Simulation summary

## strontium dioxide (space group Cmcm), Sr-site K (K(Sr)), site fraction 1/12
PBEsol results
remark: doubtful: the moment doesn't fit the electron count, so bands are partly filled on this k-mesh
calculated largest eigenvalue gap in the neighborhood of the Fermi level: 2.551 eV
calculated ε(lowest unoccupied) − ε(highest occupied): 0.000 eV

## BaZnTe2O7 (space group Ama2), Te-site I (I(Te)) (6-fold site), site fraction 1/8
HSE06 results
calculated largest eigenvalue gap in the neighborhood of the Fermi level: 1.825 eV
calculated ε(lowest unoccupied) − ε(highest occupied): 1.318 eV
total spin moment m_s of the cell: 1 μ_B
maximum local spin moment: 0.175 μ_B

## Al3BP3As (space group Pmm2)
HSE06 results
calculated largest eigenvalue gap in the neighborhood of the Fermi level: 1.421 eV
calculated ε(lowest unoccupied) − ε(highest occupied): 1.421 eV

## lanthanum orthoniobate (space group I4_1/a), Nb-site Rh (Rh(Nb)), site fraction 1/8
DD-r2SCANH results
remark: doubtful
calculated largest eigenvalue gap in the neighborhood of the Fermi level: 3.520 eV
experiment: LaNbO4 (C2/c): optical gap 4.35 eV (from a fit that allows for excitons, at an unstated temperature, by diffuse reflectance, on a powder)

## HfSnPtSe6 (hafnium tin platinum selenide) (space group Cm), neutral interstitial H atom (H(i)), 27-atom simulation cell
TASK results
calculated largest eigenvalue gap in the neighborhood of the Fermi level: 1.251 eV
calculated ε(lowest unoccupied) − ε(highest occupied): 0.000 eV

## Hf2MoO6 (hafnium molybdenum oxide) (space group C2/m), Hf-site vanadium, dopant: V, 25%
HSE06 results
remark: doubtful
calculated largest eigenvalue gap in the neighborhood of the Fermi level: 1.179 eV

## InSiTe3 (space group P-31m)
HSE06+D3(BJ) results
calculated largest eigenvalue gap in the neighborhood of the Fermi level: 0.949 eV
calculated ε(lowest unoccupied) − ε(highest occupied): 0.949 eV

## NaCuMnSe2 (space group Cm)
PBE0 results
calculated largest eigenvalue gap in the neighborhood of the Fermi level: 2.501 eV
calculated ε(lowest unoccupied) − ε(highest occupied): 2.501 eV
maximum local spin moment: 4.324 μ_B

## BaRuO4F (space group C2/m), N substituting for O (site 3 of 3), 1 in 16
HSE06 results
remark: doubtful
calculated largest eigenvalue gap in the neighborhood of the Fermi level: 1.526 eV

## PbSnO3 (space group R-3c), In substituting for Sn, 1 in 6
DD-RSH-CAM results
calculated largest eigenvalue gap in the neighborhood of the Fermi level: 2.287 eV
calculated ε(lowest unoccupied) − ε(highest occupied): 0.480 eV
total spin moment m_s of the cell: 1 μ_B
maximum local spin moment: 0.140 μ_B
experiment: undoped PbSnO3 (Fd-3m): band gap 2.8 eV (powder, UV-vis diffuse reflectance)

## chalcopyrite copper aluminium disulphide (space group I-42d)
HSE06 results
calculated largest eigenvalue gap in the neighborhood of the Fermi level: 3.147 eV
calculated ε(lowest unoccupied) − ε(highest occupied): 3.147 eV
experiment: band gap 3.5 eV (chalcopyrite, 298 K)

## tetradymite-type Bi2Te2Se, Te-site Br (Br(Te)), site fraction 1/14
HSE06+D3(BJ) results
calculated largest eigenvalue gap in the neighborhood of the Fermi level: 0.429 eV
calculated ε(lowest unoccupied) − ε(highest occupied): 0.000 eV
experiment: undoped Bi2Te2Se (kawazulite, rhombohedral tetradymite-type, R-3m): band gap 0.28 eV (295 K, infrared transmission)

## Ba2MgP2 (barium magnesium phosphide) (space group Ibam), P-site S (S(P)), site fraction 1/12
HSE06 results
calculated largest eigenvalue gap in the neighborhood of the Fermi level: 1.276 eV
calculated ε(lowest unoccupied) − ε(highest occupied): 0.000 eV

## Ga4Al2PAs5 (space group R3), neutral Ga antisite on the P site (Ga(P)), 48-atom simulation cell
PBEsol results
remark: doubtful: the moment doesn't fit the electron count, so bands are partly filled on this k-mesh
calculated largest eigenvalue gap in the neighborhood of the Fermi level: 0.561 eV
calculated ε(lowest unoccupied) − ε(highest occupied): 0.000 eV

## ordered In0.25Ga0.75Se0.75S0.25, 2D slab
HSEsol results
calculated largest eigenvalue gap in the neighborhood of the Fermi level: 2.632 eV
calculated ε(lowest unoccupied) − ε(highest occupied): 2.632 eV

## V2IrCoSi2 (space group Pm)
r2SCAN0 results
calculated largest eigenvalue gap in the neighborhood of the Fermi level: 2.070 eV
calculated ε(lowest unoccupied) − ε(highest occupied): 2.070 eV